Simulation summary

RbIBr2 (R-3m); DFT-LDA; volume: 49 Å³ per atom
Zr4S2Se5Te (P3m1); rev-vdW-DF2; volume: 25 Å³ per atom
MnIrCoGe (F-43m); r2SCAN meta-GGA; volume: 13 Å³ per atom
Sr4Sn3Si (Pmm2), -1.5% [001] uniaxial strain; r2SCAN meta-GGA; volume: 33 Å³ per atom
Mg2TiNbIr2Zn2 (P-4m2); SOGGA; volume: 15 Å³ per atom
Rh3NiAl6 (Amm2), at 12 GPa; DFT (PBEsol); volume: 13 Å³ per atom
Mo2ZnO4 (Fd-3m), -1.5% [110] uniaxial strain; PET-MAD-S 1.6 (machine-learned potential); volume: 11 Å³ per atom
Ba2UMnS6 (Fm-3m), +0.5% [110] uniaxial strain; r2SCAN meta-GGA; volume: 25 Å³ per atom
D019 Ni3Sn; SevenNet-0 (machine-learned potential); volume: 13 Å³ per atom [expt.: volume 12.89 Å³/atom (diffraction)]
LiVPO (Pmma); DFT (PBEsol); volume: 13 Å³ per atom
FePt3Pd12 (P4/mmm), pressure: 2.5 GPa; DFT (PBEsol); volume: 14 Å³ per atom
HfZrTi2Nb4Ge4 (Amm2), -1% [100] uniaxial strain; MACE-MPA-0 (machine-learned potential); volume: 18 Å³ per atom
K4ThSe4 (C2/m); HSE03; volume: 37 Å³ per atom
Ba2TiTaO6 (Fm-3m), at 1.5 GPa; r2SCAN meta-GGA; volume: 13 Å³ per atom
RbKH2I4 (I422), ordered, space group I422, 33% unlike pairs; DFT (PBEsol); volume: 35 Å³ per atom
ScMnGe (P4/nmm); DFT-LDA; volume: 15 Å³ per atom
Sr2Co3Ag4 (Fmmm); DFT (PBEsol) (remark: not the ground state); volume: 18 Å³ per atom
C26H12F2N2O4 (P21/c), at 1 GPa; SevenNet-0+D3(BJ) (machine-learned potential) (remark: doubtful: it relaxed to a cell whose proportions differ from the given one's by over 8%); volume: 9 Å³ per atom [expt.: C26H12F2N2O4 (P21/c) at ambient pressure: volume 10.64 Å³/atom (295 K, diffraction)]
ZrTiSe2H2Br2 (R3m), (0001) plane strained biaxially by -1.5%; r2SCAN+D3(BJ); volume: 17 Å³ per atom
Ga2Al5P7 (R3m); GFN1-xTB (tight binding); volume: 22 Å³ per atom
MoFeCo4Al2 (R-3m); DFT (PBEsol); volume: 12 Å³ per atom
Ta5Ag3 (C2/m); MACE-MPA-0 (machine-learned potential); volume: 18 Å³ per atom
Ag2InSbSe4 (I-4m2), (001) plane strained biaxially by +1%; r2SCAN meta-GGA; volume: 23 Å³ per atom
Ca2Cd3Cu2 (C2/m), (001) plane strained biaxially by -1.6%; PET-OMat-S (machine-learned potential); volume: 22 Å³ per atom